DFT results

HSE06 run on tetragonal BiCuS2 (I-42d), on the lattice of CuInS2 finished: calculated Eg = 0.46 eV [experiment: unstrained BiCuS2 (Pnma): band gap 1.65 eV (approximate value)]
LDA run on anti-CdI2-type ditantalum carbide, -4.5% biaxial strain in the (10-10) plane finished: calculated Eg = 0.00 eV [experiment: unstrained Ta2C (P-3m1): band gap 0 eV (a metal, no gap)]
PBEsol run on monoclinic KOTl (C2/m), +0.8% uniaxial strain along [100] finished: calculated Eg = 1.08 eV
r2SCAN run on cubic Cu4Ga4La3 (I-43m) finished: calculated Eg = 0.00 eV
PBEsol run on tetragonal Au4MnS4 (I-42m) finished: calculated Eg = 0.00 eV
LDA run on NaAlSiO4 (C2) finished: calculated Eg = 4.02 eV
r2SCAN+SOC run on trigonal AgIr2Mg6 (P-3m1) finished: calculated Eg = 0.00 eV
HISS run on orthorhombic B3Zr2 (Cmcm), +1% uniaxial strain along [001] finished: calculated Eg = 0.00 eV
r2SCAN+D4 run on orthorhombic PF3 (trifluorophosphine) (Ama2), +1.5% biaxial strain in the (100) plane, other dimensions held finished: calculated Eg = 6.22 eV
TPSS run on trigonal CsF6LiZr (P312) finished: calculated Eg = 7.27 eV
PBEsol+DMFT run on La2Co3Ga (R-3m) finished: calculated Eg = 0.00 eV
WC run on cubic HgO (mercury oxide) (Pm-3m) finished: calculated Eg = 0.00 eV [experiment: HgO (Pnma): band gap 2.19 eV (powder, photoconductivity)]
r2SCAN run on tetragonal Ag2CaGeS4 (I-42m), -1% uniaxial strain along [001] finished: calculated Eg = 0.42 eV
PBEsol run on CdGa2 (I4/mmm) finished: calculated Eg = 0.00 eV
PBEsol run on tetragonal AsGaInSb (P4/mmm), at 1 GPa finished: calculated Eg = 0.00 eV
PBEsol run on anatase titania, -2% biaxial strain in the (001) plane finished: calculated Eg = 2.31 eV [experiment: unstrained TiO2 (anatase, I41/amd): band gap 3.2 eV (bulk value)]
PBEsol+SOC run on ε-tricobalt nitride, no spin finished: calculated Eg = 0.00 eV
WC run on PdGe2 (Cmce), +4.5% uniaxial strain along [001] finished: calculated Eg = 0.00 eV
HISS run on rhombohedral CdLa2MnO6 (R-3) finished: calculated Eg = 3.98 eV
HSE06 run on Ti2TaIr (Ama2) finished: calculated Eg = 0.00 eV
DD-RSH-CAM run on triclinic C20H17N3O3 (P1), at 4 GPa finished: calculated Eg = 5.29 eV
HSE06+D3(BJ) run on SeS2 (P63/mmc) finished: calculated Eg = 0.45 eV
vdW-DF-cx run on K2PtCl6-type rubidium hexachlorotellurate(IV) finished: calculated Eg = 2.36 eV [experiment: optical gap 2.38 eV (300 K, diffuse reflectance)]
rev-vdW-DF2 run on trigonal C6Ge2Nb3Si5 (P3m1) finished: calculated Eg = 0.00 eV